[GLLB-SC] Cl2Pb in No. 136: calculated electronic band gap = 5.28 eV; vs expt.: Cl2Pb (orthorhombic, Pnma): band gap 4.88 eV (298 K)
[GW (G0W0@PBE)] C3Si in No. 115: calculated electronic band gap = 2.19 eV
[optB88-vdW] As2GaIn in No. 26: calculated electronic band gap = 0.00 eV; vs expt.: Ga0.5In0.5As (alloy): band gap 0.8 eV (polycrystal, 100 K, direct, n = 5e16 to 2.5e18 cm-3, photoconductivity)
[GW (G0W0@PBE)] InBN2 in P3m1: calculated electronic band gap = 1.59 eV
[rev-vdW-DF2] PbZnO2 in P4mm: calculated electronic band gap = 1.58 eV
[SCAN] Mo2S2SeTe in No. 156, (1,1) superlattice: calculated electronic band gap = 0.53 eV
[revPBE] GePdPtSi in No. 31, (2,2) superlattice: calculated electronic band gap = 0.00 eV
[r²SCAN+D3(BJ)] AlGaHgS4 in No. 82, (1,1) superlattice: calculated electronic band gap = 2.36 eV
[BLYP+D3(BJ)] In2SSe, nanosheet, two monolayers stacked with a 180° twist, sulfur above indium: calculated electronic band gap = 1.00 eV
[r2SCAN meta-GGA] BaSrHfZrO6 in F-43m, 1 + 1 superlattice: calculated electronic band gap = 4.00 eV
[DFT-LDA] MoSeTe, nanosheet, two monolayers stacked with a 180° twist, tellurium above selenium: calculated electronic band gap = 0.78 eV
[vdW-DF-cx] NbS2, nanosheet, two monolayers stacked with a 180° twist, sulfur above niobium: calculated electronic band gap = 0.00 eV
[r²SCAN+D3(BJ)] Sb2SeTe2, nanosheet, two monolayers stacked with a 180° twist, tellurium above antimony: calculated electronic band gap = 0.54 eV
[BLYP] MnFeCo2Pt2Ni2 in Pmmm, 1 + 1 superlattice: calculated electronic band gap = 0.00 eV
[HSE06@PBE] SSe5Zn6 in No. 8: calculated electronic band gap = 2.42 eV
[GGA-PBE] GeHf in No. 194: calculated electronic band gap = 0.00 eV; vs expt.: GeHf (Pnma): band gap 0 eV (metallic, no gap)
[r²SCAN+D3(BJ)] Be4IBr6Cl in Pm, 1 + 1 superlattice: calculated electronic band gap = 5.45 eV
[r2SCAN meta-GGA] HfSeTe, nanosheet, bilayer, 180° twist, Te on top of Te: calculated electronic band gap = 0.00 eV
[DFT-LDA] WS2, sheet, two layers, parallel, S over W: calculated electronic band gap = 1.34 eV
[DFT-LDA] Fe2NiPd in No. 123: calculated electronic band gap = 0.00 eV
[r²SCAN+D3(BJ)] Al3AsPSb in No. 156: calculated electronic band gap = 0.77 eV
[PBE+D3(BJ)] KInOSe in Pmm2: calculated electronic band gap = 0.00 eV
[DFT-LDA] CSSiSn, nanosheet: calculated electronic band gap = 0.77 eV
[LDA (VWN)] TaS2, sheet: calculated electronic band gap = 0.00 eV